We ran r2SCAN on Cu2CdO4 in I41/a and found that its bulk modulus is 149 GPa. When monoclinic Nb25Ti24Ge23 in Pm is calculated with r2SCAN, the bulk modulus is 155 GPa. We ran r2SCAN+rVV10 on cubic Sn12Pd4Sr in Im-3 and found that its bulk modulus is 78 GPa. When triclinic CdCON2H4Cl2 in P-1 is calculated with r2SCAN+rVV10, the bulk modulus is 20 GPa. We ran r2SCAN on LiSc3Rh8Ga4 in Pm-3m and found that its bulk modulus is 178 GPa. When Sc2OsSi2 in Pbam is calculated with r2SCAN, the bulk modulus is 142 GPa. When orthorhombic Ni2ScThLa2 in Pmm2 is calculated with r2SCAN, the bulk modulus is 48 GPa. When tetragonal Au2Cu9Ge in P4/mmm is calculated with r2SCAN, the bulk modulus is 155 GPa. We ran r2SCAN on tetragonal Ru2Ta in I4/mmm and found that its bulk modulus is 260 GPa. We ran r2SCAN on TiNi2Hg3 in Fd-3m and found that its bulk modulus is 109 GPa. We ran r2SCAN on TiTaMoC3 in Cmcm and found that its bulk modulus is 323 GPa. We ran PBEsol on tetragonal NiBaC2 in P4/nmm and found that its bulk modulus is 65 GPa. When orthorhombic TiCu2SrS4 in P2221 is calculated with r2SCAN+rVV10, the bulk modulus is 48 GPa. We ran r2SCAN on cubic ordered K0.5Li0.5Ba0.5Ca0.5H3 in F-43m and found that its bulk modulus is 28 GPa. We ran r2SCAN on half-Heusler BiCoZr and found that its bulk modulus is 131 GPa. Experimentally, VO2 (C2/m) has a bulk modulus of 129.1 GPa (nanostructure, X-ray diffraction in a diamond anvil cell). When VO2(B) in C2/m is calculated with r2SCAN, the bulk modulus is 171 GPa. We ran r2SCAN on tetragonal Ti10SiSb5 in I422 and found that its bulk modulus is 125 GPa. We ran r2SCAN on rhombohedral GaTi6C in R-3 and found that its bulk modulus is 128 GPa. We ran r2SCAN on hexagonal WHf11Sc12N24 in P-6m2 and found that its bulk modulus is 251 GPa. Experiment gives IrCaO3 (Cmcm) a bulk modulus of 181 GPa (single crystal, single-crystal compression to 8 GPa). When monoclinic IrCaO3 in C2/m is calculated with r2SCAN, the bulk modulus is 123 GPa. We ran r2SCAN on triclinic Sr5Ru8O28 in P-1 and found that its bulk modulus is 82 GPa. We ran r2SCAN on HfZnGa5P7 in C222 and found that its bulk modulus is 84 GPa. We ran r2SCAN on orthorhombic In2Zn23O26 in Amm2 and found that its bulk modulus is 152 GPa. We ran r2SCAN on monoclinic ReCu2Cl6 in C2/c and found that its bulk modulus is 13 GPa.